Calculated properties

Crystal; Symmetry; Case; experimental value; Method; Remark; Result
In₂CsRbSe₄; P6̄m2, #187; on the lattice of RbCsSc2Se4; -; DFT-PBEsol; without LO-TO splitting; maximum zone-center phonon frequency (no LO-TO splitting) 217 cm⁻¹
SnBa₂Te₃; P3̄m1, #164; -; -; DFT (LDA); -; hole effective mass (harmonic mean over directions) 0.651 m0
ZrTlLiF₆; P312, #149; +3% biaxial strain in the (0001) plane, other dimensions held; -; DFT (r2SCAN); -; "elastic strain energy 6.523 meV per atom; direction-averaged in-plane stress σ_ip (positive for tension) 1.890 GPa"
Cd₂Na₂F₄BrCl; I4mm, #107; -; -; DFT-PBEsol; -; K_0 32 GPa
L12 SnNi₃; -; +3% biaxial strain in the (001) plane; unstrained SnNi3 (Pm-3m): volume 13.03 Å³/atom (diffraction); revTPSS; -; volume per atom 13 Å3/atom
In₂AuBaSi; I4mm, #107; -; -; HSEsol; -; volume per atom 24 Å3/atom
AlZr₃; Pmmn, #59; on the lattice of Zr3Sn; -; DFT (r2SCAN); -; "total EPC strength λ 0.710; electron mean free path (EMFP) at room temperature 1.935 nm"
WNbS₄; P2/m, #10; -; -; DFT (r2SCAN); doubtful: it includes the strain energy of another functional's geometry; ΔE_mix vs. R3̄m NbS₂ and R3̄m WS₂ 4.710 meV per atom
O3-NaCoO2; R-3m; -; -; hybrid DFT (HSE06); -; computed energy gap 4.1 eV
BaCrNiAs2; I-4m2; +1.2% biaxial strain in the (100) plane; -; DFT (LDA); -; "DOS near E_F (about ±0.2 eV) 0.596 states/eV per atom; spin polarization near E_F 63.76 %; largest local spin magnetic moment μ_spin 2.090 μ_B"
Al₃YO₆; R3̄, #148; -; -; DFT (r2SCAN); -; formation enthalpy -3.3 eV per atom
Sc₂GeSb; R3̄m, #166; -; -; r2SCAN+rVV10; -; formation enthalpy -0.9 eV per atom